Within evGW@r2SCAN, aluminium orthovanadate (Fd-3m, no. 227) is found to have a calculated min. direct gap of 6.374 eV.
Within r2SCAN+rVV10, GeS4Sb2 (R-3m, no. 166) (-1% (0001) biaxial strain) is found to have a calculated min. direct gap of 0.597 eV.
In the lab, GaAs (cubic, F-43m) shows a band gap of 1.4 eV (298 K). Within SCAN0, gallium monoarsenide (P4_2/mnm, no. 136) is found to have a calculated min. direct gap of 2.137 eV.
Within revPBE0, Cs2YAgBr6 (Fm-3m) is found to have a calculated min. direct gap of 5.763 eV.
AsCdGeSb (Cc, no. 9) (-1% (100) biaxial strain) was studied in r²SCAN (remark: doubtful: the gap is so narrow that the bands may be crossed or inverted), where its calculated min. direct gap equals 0.076 eV.
Within LDA, La2O5Sr3Te (P4/mmm, no. 123) is found to have a calculated min. direct gap of 0.482 eV.
Within M06-SX, GeBr4 (I-42m) (on the lattice of SiBr4) is found to have a calculated min. direct gap of 4.950 eV.
Within HSE12s, Si3Sn (R-3m, no. 166) (+3% (0001) biaxial strain) is found to have a calculated min. direct gap of 0.525 eV, a strain-induced change in total energy of 22.85 meV atom⁻¹ and an average in-plane stress (σxx + σyy)/2 (tensile > 0) of 4.964 GPa.
As measured, unstrained MgGeO3 (Pbca) has an optical gap of 5.68 eV (polycrystal, 295 K, diffuse reflectance). Within HSE06, post-perovskite magnesium metagermanate (Cmcm, no. 63) (+1% (100) biaxial strain) is found to have a calculated min. direct gap of 4.609 eV.
Within HSE06, Cs3RbTe2 (P-4m2, no. 115) (-0.75% (001) biaxial strain) is found to have a calculated min. direct gap of 2.582 eV, a strain-induced change in total energy of 0.401 meV atom⁻¹ and an average in-plane stress (σxx + σyy)/2 (tensile > 0) of -0.148 GPa.
monoclinic dicopper tin trisulfide (+0.5% [001] uniaxial strain) was studied in HISS, where its calculated min. direct gap equals 1.403 eV, its strain-induced change in total energy equals 0.130 meV atom⁻¹ and its axial stress under uniaxial loading (tensile positive) equals 0.421 GPa.
Measurements on unstrained BeTe (F-43m) find a smallest direct gap of 4.2 eV. Within GGA-PBEsol, wurtzite beryllium telluride (P6_3mc, no. 186) (-1.2% (0001) biaxial strain) is found to have a calculated min. direct gap of 2.899 eV.